Calculated properties

MS-B86bl predicts that Cu4AgNb (space group F-43m) has an average DOS within approximately ±0.2 eV of the Fermi level of 0.446 states/eV per atom.
Experiment gives NiCu2GeS4 (I-4) a band gap of 1.8 eV (film). hybrid DFT (HSE06) predicts that kesterite-type NiCu2GeS4 has a calculated bandgap of 0.00 eV.
HSE12 gives Cu4Sb (space group I4/m) a calculated bandgap of 0.00 eV.
hybrid DFT (HSE06) predicts that chalcopyrite silver thiogallate (space group I-42d) has a lowest optical phonon frequency at Γ (imaginary shown as negative) of 40.36 cm^-1.
hybrid DFT (HSE06) predicts that Ga2ScYN4 (space group P4mm) (fixed YScIn2N4 cell) has a calculated minimum direct band gap of 1.189 eV.
PET-MAD-S 1.6 (machine-learned potential) gives ZnGa2In (space group R-3m) a lowest optical phonon frequency at Γ (imaginary shown as negative) of 46.29 cm^-1.
DFT (PBEsol) predicts that AlCrH6 (space group R-3) has a me* of 0.91 m_e.
WC+SOC gives SnGeSi (space group P-3m1) an average DOS within approximately ±0.2 eV of the Fermi level of 0.048 states/eV per atom.
MACE-MPA-0 (machine-learned potential) gives Al3Co2Mg (space group P4/mmm) a stiffness matrix element C44 of 53.97 GPa and an isotropic Poisson ratio (VRH) of 0.264.
DFT (PBEsol) predicts that cubic Laves phase Cr2Nb (+1.5% biaxial strain parallel to (001)) has a lowest optical phonon frequency at Γ (imaginary shown as negative) of 187.8 cm^-1.
PET-OMat-S (machine-learned potential) predicts that RbZnAs (space group P-6m2) has a B0 of 28 GPa.
In experiments on HgTe (zinc blende, F-43m), the highest zone-centre phonon is 116 cm⁻¹ (film, 1.5 K, resonant Raman scattering). optPBE-vdW gives mercury telluride (space group P4_2/mnm) (+0.5% biaxial strain parallel to (001)) (remark: without LO-TO splitting) a top zone-centre optical mode of 125 cm^-1.
MACE-MPA-0+D3(BJ) (machine-learned potential) predicts that TaNaOCl4 (space group C2) (-0.8% biaxial strain parallel to (100)) (remark: without LO-TO splitting) has a top zone-centre optical mode of 527 cm^-1.
When Mg3BN3 (P63/mmc) is measured, the volume is 12.46 Å³/atom (diffraction). PET-OMat-S (machine-learned potential) predicts that low-pressure magnesium boron nitride has an atomic volume of 12.7 Å^3/atom.
PBEsol+D3 gives Ca4AsSbO (space group I4mm) (-0.8% biaxial strain parallel to (100)) an energy relative to the unstrained structure of 1.158 meV per atom and a mean in-plane stress (negative in compression) of -1.030 GPa.
DFT (r2SCAN) gives Sc3Se2O2 (space group C2/m) an atomic volume of 16.6 Å^3/atom.